DFT results

At the MACE-MPA-0+D3(BJ) (machine-learned potential) level, a sheet of Sn2S3Se [Cm] (1 layer) shows a cleavage energy of 0.38 J/m². At the PW91 level, Fe3Co2Pt [P2/m] shows a density of states within about 0.4 eV of the Fermi level of 0.895 states/eV per atom, a spin polarisation near the Fermi level of -66.76 % and a largest spin moment on one atom of 2.909 μB. At the r2SCAN+rVV10 level, a sheet of PbSb2Te4 [R-3m] (1 layer) (remark: doubtful: it includes the strain energy of another functional's geometry) shows an energy of formation of -0.18 eV per atom. At the RPBE level, CaF2-type NiSi$_{2}$ shows a density of states within about 0.2 eV of the Fermi level of 0.294 states/eV per atom and a mean Fermi velocity of 6.550 10⁵ m/s. At the HSEsol level, the (11-20) surface of CdPbSeTe [P3m1] (9.2 Å film) shows a theoretical band gap of 1.90 eV. At the r²SCAN level, a substitutional Sn impurity at the As site in AgAsK$_{2}$ [Cmcm] (12.5% Sn doping) shows a lattice constant a of 10.03 Å, a lattice constant b of 7.997 Å, a lattice constant c of 6.075 Å, a mean distance from the doped site to its 2 nearest neighbours of 2.683 Å and a change in volume per atom of 2.393 %. At the PBE+D3(BJ) level, an atomically thin sheet of GaIn$_{5}$Se$_{6}$ [Cm] (thickness 1 layer) shows an energy of formation of -0.42 eV per atom. According to PBEsol, the (100) surface of orthorhombic GeN$_{2}$Zn [Pna2$_{1}$] (8.3 Å slab) has an electron affinity of 4.49 eV. According to PBEsol, a substitutional N impurity at the O site in CaO$_{4}$Pd$_{3}$ [Pm$\bar{3}$n] (substituted fraction x = 1/16) has a lattice constant a of 5.726 Å, a mean distance from the doped site to its 3 nearest neighbours of 1.958 Å and a change in volume per atom of -0.131 %. According to LDA, a film with its surfaces parallel to the (110) planes of CdSe (thickness: approx. 8 Å) has a theoretical band gap of 0.00 eV. According to PBE, the (10$\bar{1}$0) surface of N$_{2}$TiZr [R$\bar{3}$m] (3.6 Å slab) has a density of states within about 0.2 eV of the Fermi level of 0.715 states/eV per atom. According to PBEsol, the (100) surface of CuF$_{8}$Rh [Imm2] (6.2 Å slab) has a largest spin moment on one atom of 0.911 μB. According to HSE03, the (010) surface of AsGa$_{3}$N$_{2}$ [Cmc2$_{1}$] (8.9 Å slab) has an electron affinity of 3.68 eV. According to PBEsol, the (101) surface of Hf$_{4}$NiP [P4/mcc] (4.0 Å slab) has a mean distance to the nearest neighbour of 2.586 Å, a distance between the film's outermost nuclei of 2.579 Å and a shortest distance between two atoms of 2.409 Å. According to r²SCAN, the (10-10) surface of Au5CuSn6 [P-3m1] (7.5 Å film) (remark: doubtful: it includes the strain energy of another functional's geometry) has a surface energy of 0.71 J/m². At the PBEsol level, CoFeSi$_{4}$ [R$\bar{3}$m] shows a volume of 12.7 Å³ per atom. According to PBE+D3(BJ), Pt$_{2}$SSe$_{2}$Te [Pm] has a lattice constant a of 4.926 Å, a lattice constant b of 3.792 Å and a lattice constant c of 6.561 Å. At the PBE+D3(BJ) level, a neutral Li antisite on the In site in InLiO$_{2}$ [P4/nmm] (32-atom supercell, +1.5% in-plane biaxial strain, (001)-oriented in the ordered crystal's frame, pure-element reservoirs) (remark: doubtful) shows a defect formation energy of 2.41 eV. According to r2SCAN+rVV10, a neutral Te vacancy (site 4 of 6) in BiSb3Te6 [Cm] (30-atom cell, from the pure elements) (remark: doubtful: it includes the strain energy of another functional's geometry) has a defect formation energy of 1.45 eV. At the r²SCAN level, In2GaAlSe4S2 [P1] shows an energy of formation of -0.72 eV per atom. According to PBEsol, Ti3GeN4O2 [P1] has an energy of mixing from Ti2N2O and Ge2N2O in the Cmc21 structure of 30.56 meV/atom. According to r²SCAN, AlB2-type B$_{2}$Y [P6/mmm] has a volume of 12.1 Å³ per atom. As measured, it has a volume of 12.12 Å³/atom (diffraction). According to PBE+D3(BJ), an atomically thin sheet of C$_{2}$I$_{2}$LaY [Cm] (thickness 1 layer) has a cleavage energy of 0.26 J/m². At the PBEsol level, vacancy-ordered double perovskite Cs2SnCl6 [Fm-3m] shows a lattice constant a of 10.35 Å, a density of 3.583 g/cm³, a mean distance to the nearest neighbour of 2.719 Å and a mean distance from Cs to its 12 nearest neighbours of 3.660 Å. In the lab, it shows a = 10.392 Å (synchrotron powder X-ray diffraction).